DFT results

In experiments on LaSn (Cmcm), a = 4.763, b = 11.911, c = 4.409 Å (single crystal, single-crystal X-ray diffraction, on the paper's own axes). When LaSn (space group Cmcm) is calculated with r²SCAN, the lattice constant a is 4.834 angstrom, the b-axis length is 12.01 angstrom, the lattice constant c is 4.448 angstrom, the ρ is 6.625 g cm⁻³, the mean nearest-neighbour (NN) spacing is 3.187 angstrom and the smallest interatomic separation is 3.042 angstrom.